DFT-PBEsol gives a Ga substitutional on Si (Ga_Si) in CrB-type CaSi (6.25% Ga) a D(E) averaged from about 0.4 eV below to about 0.4 eV above EF of 0.415 states/eV per atom.
PBEsol+D3 gives the (010) CaMgC4 surface [Cm] (5.5 Å film) (remark: doubtful: it includes the strain energy of another functional's geometry) a γ_surf of 0.77 J m⁻².
DFT-PBE gives a neutral Pd-site vacancy (V_Pd) in pyrite-type PdAs2 (24-atom cell) an average outward relaxation of the first-neighbor shell around the defect of -0.125 angstrom and a max. displacement of host atoms of 0.147 angstrom.
DFT-PBEsol predicts that a 2D slab of PbBr2 [P6_3mc] (1 layer) has an electron affinity (EA) of 4.01 eV.
PET-OMAD-S+D3(BJ) (machine-learned potential) predicts that the (100) Sc5InN6 surface [C2/m] (6.8 Å film) has a γ_surf of 1.97 J m⁻².
DFT (r2SCAN) gives the (110) CoNiIn2 surface [P4/mmm] (6.6 Å film) (remark: doubtful) a workfunction of 4.55 eV.
DFT (r2SCAN) predicts that the (001) CaC2 surface [I4/mmm] (15.8 Å film) has an electron affinity (EA) of 4.46 eV.
DFT-PBE predicts that GeSi3O8 [Immm] has a heat of formation of -2.35 eV/atom.
DFT-PBEsol gives a neutral Zn vacancy in MgZnSn2O6 [R3] (40-atom cell, from the pure elements) a defect formation enthalpy ΔHf of 6.40 eV.
DFT-PBEsol gives a Cl substitutional on S (Cl_S) (site 4 of 4) in HfSnS4 [P2_1] (1 in 16) a cell length a of 6.218 angstrom, a b-axis length of 6.216 angstrom, a length of lattice vector c of 6.621 angstrom, an average of the 3 shortest interatomic distances from the doping site of 2.683 angstrom and a relative variation of the volume per atom of -0.030 %.
DFT-PBE predicts that the (100) FeNiB2 surface [Pmn2_1] (4.6 Å film) (remark: doubtful) has a γ_surf of 2.94 J m⁻².
PET-OMat-S (machine-learned potential) gives the (010) surface of Ti2SiTe6 [C2/m] (3.6 Å film) a γ_surf of 0.17 J m⁻².
PBEsol+D3(BJ) gives the (110) surface of zinc-blende CdTe [F-43m] (4.7 Å film) an electron affinity (EA) of 3.29 eV. In the lab, CdTe (cubic, F-43m) shows an electron affinity of 4.28 eV.
revPBE+SOC predicts that TaMo2WCN3 [P3m1] has a D(E) averaged from about 0.4 eV below to about 0.4 eV above EF of 0.327 states/eV per atom.
DFT-PBE gives the (11-20) CdHgS2 surface [R3m] (6.3 Å film) an average distance from each atom to its closest neighbor of 2.510 angstrom, an extent of the slab's atomic coordinates along the surface normal of 4.531 angstrom and a shortest interatomic distance of 2.481 angstrom.
DFT-PBEsol predicts that a Bi substitutional on Sn (Bi_Sn) in MnSnO3 [R3c] (1 in 8) has a net μ_spin per cell of 0.991 μ_B and a maximum site-projected spin moment of 3.917 μ_B.
DFT (LDA) gives the (100) InAl4P3As2 surface [Imm2] (8.0 Å film) a calculated bandgap energy of 1.10 eV.
hybrid DFT (HSE06) gives the (11-20) NaBiS2 surface [R-3m] (4.0 Å film) a calculated Eg^dir of 3.366 eV. Experimentally, NaBiS2 (alloy, Fm-3m) has a band gap of 1.4 eV (nanostructure, optical absorption).
DFT (LDA) gives a Si substitutional on Ge (Si_Ge) in BeGeAs2 [R3m] (1 in 7) (remark: doubtful: it includes the strain energy of another functional's geometry) a substitution energy E_sub of -0.15 eV.
DFT (LDA) gives Sn2SiS4 [P2_1/c] a calculated maximum gap around the Fermi energy of 1.732 eV and a calculated ε(lowest unoccupied) − ε(highest occupied) of 1.732 eV. In the lab, it shows a band gap of 2.0 eV (monoclinic).
DFT (r2SCAN) predicts that corundum-type In2O3 [R-3c] has a calculated bandgap energy of 1.53 eV. In the lab, In2O3 (R-3c) shows an optical gap of 3.7 eV (corundum (α)).
revPBE predicts that a Hf substitutional on Nb (Hf_Nb) (site 1 of 3) in TaNbP2 [Cm] (1 in 9) has a D(E) averaged from about 0.4 eV below to about 0.4 eV above EF of 0.252 states/eV per atom.
DFT-PBEsol predicts that an O substitutional on C (O_C) (site 1 of 4) in HfTa4NbC6 [P2/m] (1 in 12) has a substitution energy E_sub of -2.31 eV.
HSE06@PBE gives the (110) zinc-blende BP surface [F-43m] (8.0 Å film) an electron affinity (EA) of 4.75 eV.